First-principles data

Y2Sc2O in P4/mmm; DFT-r2SCAN; free-carrier plasma frequency 3.4 eV; square root of the mean-square Fermi velocity 0.30 ×10⁶ m/s; total density of states at EF (spin up + spin down) 1.03 per eV per atom; Eliashberg coupling constant λ 0.55; electron-phonon coupling parameter for transport 0.60; energy below which phonons contribute 50% of the transport coupling constant λtr 14 meV
Sc8InS4 in I4/m; DFT-r2SCAN; free-carrier plasma frequency 2.0 eV; square root of the mean-square Fermi velocity 0.31 ×10⁶ m/s; logarithmic average phonon frequency ω_log 17 meV; λ-weighted rms phonon frequency √⟨ω²⟩ 22 meV; λ⟨ω²⟩ 81 meV²; phonon energy at which the cumulative electron-phonon coupling λ(ω) reaches half its total 17 meV
tetragonal ScHfN₂ in P4/mmm, no. 123; DFT-r2SCAN; free-carrier plasma frequency 6.9 eV; square root of the mean-square Fermi velocity 1.01 ×10⁶ m/s; logarithmic average phonon frequency ω_log 37 meV; λ-weighted rms phonon frequency √⟨ω²⟩ 47 meV; λ⟨ω²⟩ 920 meV²; phonon energy at which the cumulative electron-phonon coupling λ(ω) reaches half its total 39 meV
GdPd2Si2 in I4/mmm; DFT-PBEsol; spin-resolved plasma frequency ωp (each spin) 3.3 eV; single-spin density of states at the Fermi energy 0.25 per eV per atom; spin-resolved e–ph coupling parameter, either spin 0.38; transport EPC parameter in each spin channel 0.40
hexagonal SnTaS₂ in P6₃/mmc, no. 194; PBEsol + SOC; free-carrier plasma frequency 4.4 eV; square root of the mean-square Fermi velocity 0.67 ×10⁶ m/s; total density of states at EF (spin up + spin down) 0.33 per eV per atom; Eliashberg coupling constant λ 0.51; electron-phonon coupling parameter for transport 0.50; energy below which phonons contribute 50% of the transport coupling constant λtr 12 meV; vs measured: electron–phonon coupling constant = 0.66 (by McMillan's formula, McMillan formula from Tc and Debye temperature)
tetragonal Sc₃As₂Te in I4/mmm, no. 139; PBEsol + SOC; free-carrier plasma frequency 4.0 eV; square root of the mean-square Fermi velocity 0.64 ×10⁶ m/s; logarithmic average phonon frequency ω_log 19 meV; λ-weighted rms phonon frequency √⟨ω²⟩ 22 meV; λ⟨ω²⟩ 120 meV²; phonon energy at which the cumulative electron-phonon coupling λ(ω) reaches half its total 22 meV
rhombohedral MoB₃ in R3̄m, no. 166; DFT-r2SCAN; ħω_p,a 3.0 eV; plasma energy along the c axis 3.1 eV
orthorhombic TiGe₂ in Cmcm, no. 63; DFT-r2SCAN; ħω_p,a 3.4 eV; Drude plasma frequency along b 1.9 eV; plasma energy along the c axis 3.5 eV